Simulation summary

## Lu2NiPd (P4/mmm, no. 123)
GGA-PBEsol results
ω_log: 10.5 meV
λ_ep⟨(ħω)²⟩: 38 meV²

## AcGa2 (P6/mmm)
r²SCAN results
electrical resistivity of a square nanowire 8 nm wide at 300 K (r2SCAN): 65.6 micro-ohm cm

## rocksaline MgMoN2
r²SCAN results
E_f: -1.07 eV atom⁻¹

## Li12SrHg (Fm-3c)
r²SCAN results
computed bandgap: 0.00 eV

## NaLiSr2H6 (Fm-3m, no. 225)
HSE06 results
computed bandgap: 2.69 eV

## Cs2NaBiBr6 (I4/m, no. 87)
HSE06 results
computed bandgap: 3.97 eV

## elpasolite Cs2LiYCl6 (Fm-3m)
HSE06 results
computed bandgap: 6.33 eV
expt.: band gap 7.5 eV (estimate from optical spectroscopy)

## SnTaS2 (P6_3/mmc, no. 194)
GGA-PBEsol results
E_f: -0.94 eV atom⁻¹

## LiSrBiTe (I4/mmm)
r²SCAN+rVV10, from the optical spectrum results
ω_p,intra: 3.91 eV

## Tl4I3Br (Pm-3m, no. 221)
HSE06+D3 results
computed bandgap: 2.05 eV

## GeSi3O8 (C2, no. 5)
r²SCAN results
static dielectric constant ε_0: 4.3

## MgCu2Al (P3m1, no. 156)
r²SCAN results
crystallographic density D_x: 5.20 g/cc
cohesive energy of the solid: 3.49 eV atom⁻¹
DOS at E_F: 0.232 per eV per atom